Simulation summary

According to DD-r²SCANH, monoclinic Br6CsI (space group C2/m, #12) has a calculated band-gap energy of 2.40 eV.

According to HSE, orthorhombic ordered MgS0.5Te0.5 (space group Pmc2_1, #26) has a calculated band-gap energy of 2.97 eV.

According to HSE12s, NbRu2Al3 (space group P4/mmm) (+3.38% shear strain between [001] and [100]) has a calculated band-gap energy of 0.00 eV.

According to optB88-vdW, rhombohedral NbPtSnTe6 (space group R3, #146) (-2% biaxial strain in the (0001) plane) has a calculated band-gap energy of 0.00 eV.

At the HSE level, rhombohedral NiTe6Ti3 (space group R-3, #148) shows a calculated band-gap energy of 0.00 eV.

At the HSEsol level, trigonal Al2AsIn4P5 (space group P3m1, #156) (-1.6% biaxial strain in the (0001) plane) shows a calculated band-gap energy of 1.46 eV.

At the r²SCAN0 level, orthorhombic ClCsO2 (space group Cmcm, #63) (+1.5% biaxial strain in the (100) plane) shows a calculated band-gap energy of 5.32 eV.

At the DFT-LDA level, SnGeSi6 (space group C2) (I-4 order) shows a calculated band-gap energy of 0.42 eV.

According to HSE, Ge9Sn (space group I-4) (+1.6% biaxial strain in the (001) plane) (remark: doubtful) has a calculated band-gap energy of 0.21 eV. In the lab, Ge0.9Sn0.1 (alloy, Fd-3m) shows a smallest direct gap of 0.53 eV (film, 59 nm, 82 K, photovoltage spectroscopy).

According to HSE, cubic Au3V (space group Pm-3m, #221) (spins up-up-down-down) has a calculated band-gap energy of 0.00 eV.

According to optB88-vdW, orthorhombic Au3Nb (space group Pmmn, #59) has a calculated band-gap energy of 0.00 eV.

At the r²SCAN level, tetragonal AsIn2LiS2 (space group I-4m2, #119) shows a calculated band-gap energy of 1.14 eV.

At the HSE level, Sn6PdSe2 (space group P-62m) shows a calculated band-gap energy of 0.00 eV.

According to evGW@r²SCAN, monoclinic KLiMg3O4 (space group Cm, #8) has a calculated band-gap energy of 6.73 eV.

At the optPBE-vdW level, tetragonal Ge2Ni2PtW (space group P4mm, #99) shows a calculated band-gap energy of 0.00 eV.

According to GW (G₀W₀@PBEsol), monoclinic As5Ga6P (space group C2, #5) (+1% uniaxial strain along [100]) has a calculated band-gap energy of 1.34 eV.

At the DD-r²SCANH level, orthorhombic C4H12Si (space group Pnma, #62) (at 6 GPa) shows a calculated band-gap energy of 9.80 eV.

According to MS-B86bl, orthorhombic ordered Hg0.75Zn0.25Se0.5Te0.5 (space group Pmm2, #25) has a calculated band-gap energy of 0.00 eV.

At the BLYP level, hexagonal AuCaP (space group P6_3/mmc, #194) shows a calculated band-gap energy of 0.00 eV.

At the HSE12s level, tetragonal BaLaMn2S5 (space group P4/mmm, #123) shows a calculated band-gap energy of 0.00 eV.

At the MS2 level, triclinic Al2SSeTe (space group P1, #1) (P1 order with 62% unlike pairs) shows a calculated band-gap energy of 2.02 eV.

At the GGA-PBEsol level, Cs2TlAlCl6 (space group Fm-3m) shows a calculated band-gap energy of 3.57 eV.

At the DFT-LDA level, hexagonal Co5Pt (space group P-62m, #189) shows a calculated band-gap energy of 0.00 eV.

At the HSE level, hexagonal CaInSn (space group P6_3/mmc, #194) shows a calculated band-gap energy of 0.00 eV.